| crystal | symmetry | case | expt. | theory | remark | result |
|---|---|---|---|---|---|---|
| SnGe<sub>4</sub>C | #119 | - | - | DFT (r2SCAN) | - | cell length a 3.845 angstrom; unit-cell parameter c 16.73 angstrom; ρ 5.657 g/cm3; mean distance to the closest neighbouring atom 2.323 angstrom; minimum first-shell coordination distance d<sub>min</sub> of Sn 2.558 angstrom; distance from tin to the furthest atom in its first coordination sphere 2.558 angstrom |
| BeZn<sub>2</sub>Te<sub>3</sub> | #156 | at 0.5 GPa | - | TM | doubtful: the cell isn't fully relaxed | cell volume per atom 25.6 Å3/atom |
| GeSb<sub>2</sub>SeTe<sub>3</sub> | #160 | - | - | rVV10 | - | lowest Γ-point phonon frequency excluding acoustic modes (imaginary reported as negative) 32.93 cm^-1 |
| AlGa<sub>3</sub>TiO<sub>8</sub> | #8 | at 15 GPa | - | DFT (r2SCAN) | - | low-frequency dielectric constant 26.3 |
| CaFe<sub>2</sub>Al<sub>3</sub> | #123 | +1.12% shear strain between [110] and [001] | - | hybrid DFT (HSE06) | - | calculated E<sub>g</sub> 0.00 eV |
| Rb2LiAlF6 | Fm-3m | - | - | hybrid DFT (HSE06) | - | E<sub>f</sub> -3.30 eV per atom |
| AuNO2F6 | P2/m | - | - | rVV10 | - | B<sub>0</sub> 22 GPa |
| Zn2GeSiN4 | I-42m | -2% uniaxial strain along [001] | - | DFT-PBEsol | without LO-TO splitting | highest Γ-point phonon frequency 780 cm^-1 |
| YCrSi | P4/nmm | - | - | SevenNet-l3i5 (machine-learned potential) | not the ground state; without LO-TO splitting | highest Γ-point phonon frequency 337 cm^-1 |
| Rb2CdGeS4 | I-4 | on the lattice of K2CdGeS4 | - | hybrid DFT (HSE06) | - | calculated E<sub>g</sub> 3.49 eV |
| Li<sub>3</sub>AgCl<sub>4</sub> | #121 | - | - | OFR2 | - | calculated E<sub>g</sub> (direct) 3.800 eV |
| Rh<sub>2</sub>In<sub>2</sub>Sn | #164 | - | - | SevenNet-l3i5 (machine-learned potential) | without LO-TO splitting | highest Γ-point phonon frequency 166 cm^-1 |
| LiVF6 | C2/m | - | - | DFT (r2SCAN) | - | lowest Γ-point phonon frequency excluding acoustic modes (imaginary reported as negative) -34.94 cm^-1; mean electronic dielectric constant ε<sub>∞</sub> 2.427; long-wavelength refractive index n<sub>∞</sub> averaged over polarisation directions 1.558 |
| GaAlB<sub>2</sub>P<sub>4</sub> | #6 | -2.4% biaxial strain in the (100) plane, other dimensions held | - | PBE0 | - | calculated E<sub>g</sub> (direct) 1.698 eV; energy relative to the unstrained structure 18.47 meV atom⁻¹; average in-plane stress (tensile positive) -8.195 GPa |
| Sr<sub>2</sub>H<sub>4</sub>SeS<sub>3</sub> | #8 | -1% uniaxial strain along [001] | - | r²SCAN+D3(BJ) | - | calculated E<sub>g</sub> 3.65 eV |
| AlTaO<sub>4</sub> | #65 | - | - | hybrid DFT (HSE06) | - | calculated E<sub>g</sub> (direct) 3.439 eV |
| 1T-TaTe<sub>2</sub> | #164 | - | TaTe2 (C2/m): volume = 26.32 Å³/atom (diffraction) | r²SCAN+D3(BJ) | - | cell volume per atom 27.2 Å3/atom |
| Ba2RuRhPb2 | P-4m2 | - | - | DFT (r2SCAN) | - | DOS within ~0.2 eV of E<sub>F</sub> 0.707 states/eV per atom; modulus of rigidity (Hill average) 19.22 GPa; E<sub>VRH</sub> 49.03 GPa; elastic stiffness constant C<sub>11</sub> 88.96 GPa; elastic stiffness constant C<sub>12</sub> 35.98 GPa; elastic stiffness constant C<sub>13</sub> 19.02 GPa |
| AgCd<sub>2</sub>BO<sub>4</sub> | #121 | - | - | WC | - | DOS within ~0.2 eV of E<sub>F</sub> 0.107 states/eV per atom |
| Cs<sub>4</sub>AuHCl<sub>2</sub> | #10 | - | - | DFT-PBEsol | - | cell volume per atom 40.3 Å3/atom |
| Sc<sub>6</sub>In<sub>3</sub>P<sub>2</sub>N | #12 | - | - | DFT (r2SCAN) | - | DOS within ~0.4 eV of E<sub>F</sub> 0.461 states/eV per atom; frequency of the highest optical mode at Γ in the computed cell 403.4 cm^-1; ΔH<sub>mix</sub> relative to Sc<sub>2</sub>InN (R-3m) and Sc<sub>2</sub>InP (R-3m) 40.67 meV atom⁻¹ |
| Ca<sub>2</sub>NiAuIn<sub>4</sub> | #38 | - | - | hybrid DFT (HSE06) | - | cell volume per atom 22.8 Å3/atom |
| orthorhombic GdScO<sub>3</sub> | - | +1% uniaxial strain along [100] | unstrained GdScO3 (Pnma): volume = 12.47 Å³/atom (diffraction) | DFT (r2SCAN) | - | cell volume per atom 12.6 Å3/atom |
| BaCaOS | #186 | - | - | PBEsol+D3(BJ) | - | cell volume per atom 24.5 Å3/atom |